Compound  Symmetry  System  Functional  Result  experimental value
RuHf  -  (110)-oriented film, thickness ≈ 11 Å, Be substituted for the outermost Hf  r2SCAN  computed band-gap energy 0.0 eV  -
Ta7NbC2N2  Pm  -  PET-OMat-S (machine-learned potential)  E_form -0.7 eV per atom  -
Na3As-type Rb3Sb(0001) slab  -  slab thickness = 11.1 Å  PBEsol  E_vac − E_VBM 2.1 eV  Rb3Sb (P63/mmc): ionisation energy 2.2 eV (film, effective photoemission threshold of photocathode)
NiCoSi2(010) slab  #31  slab thickness = 10.4 Å  PBE  workfunction 4.9 eV  -
Zr2Hf3N5  #12  -  PBE  D(E) averaged from about 0.4 eV below to about 0.4 eV above EF 0.302 states/eV per atom  -
Ru2GeSi(001) slab  #4  slab thickness = 4.8 Å  HSE03  computed band-gap energy 0.0 eV  bulk RuSi0.5Ge0.5 (alloy, P213): band gap 0.2 eV (electrical transport)
PtZrSi(110) slab  #216  slab thickness = 4.3 Å  PBE  workfunction 3.8 eV  -
WVSi4  #65  -  r2SCAN+rVV10  D(E) averaged from about 0.2 eV below to about 0.2 eV above EF 0.305 states/eV per atom  -
TiHf2S6  #12  -  HSE03  computed Eg^dir 1.034 eV  -
TiGeSi(100) slab  #43  slab thickness = 6.1 Å  PBE  D(E) averaged from about 0.2 eV below to about 0.2 eV above EF 0.767 states/eV per atom  -
B1 ZrC(001) slab  -  slab thickness = 9.4 Å  PBEsol  workfunction 4.0 eV  ZrC (Fm-3m): work function 3.8 eV
MnP-type PdGe  #62  Si substitutional on Ge, 25% Si-doped  PBE  D(E) averaged from about 0.4 eV below to about 0.4 eV above EF 0.289 states/eV per atom  -
α-Ga2O3(0001) slab  -  slab thickness = 4.5 Å  PBEsol  surface energy per unit area 1.2 J/m2  -
CrTi3N4  #123  neutral Cr on the Ti site (site 2 of 2), relative to the pure elements, supercell of 32 atoms  PBEsol  E_form 2.8 eV  -
PbZnPd6  #123  -  PBEsol  D(E) averaged from about 0.4 eV below to about 0.4 eV above EF 0.800 states/eV per atom  -
CsCl-type CsH(110) slab  #221  slab thickness = 10.9 Å  PBE  E_vac − E_VBM 2.9 eV  -